DFT results

At the r²SCAN+U level, CrVO4 in P41 shows a formation enthalpy of -2.32 eV atom⁻¹.
According to r²SCAN+rVV10, Fr2Nd2MgCdPo6 in P21/m has a volume per atom of 41.3 A^3/atom.
At the r2SCAN meta-GGA level, ordered Cs$_{0.5}$Rb$_{0.5}$Sc$_{3}$In$_{3}$NO$_{2}$F$_{20}$ in Pm, no. 6 shows a bulk elastic modulus of 45 GPa.
In the lab, Na2BeO2 (P21) shows a volume of 11.89 Å³/atom (diffraction). At the DFT-LDA level, sodium beryllate in Ibam, no. 72 (compare: mixture) shows a DFT-LDA atomic volume of 9.71 A^3/atom and an E$_{f}$ (LDA) of -2.144 eV atom⁻¹.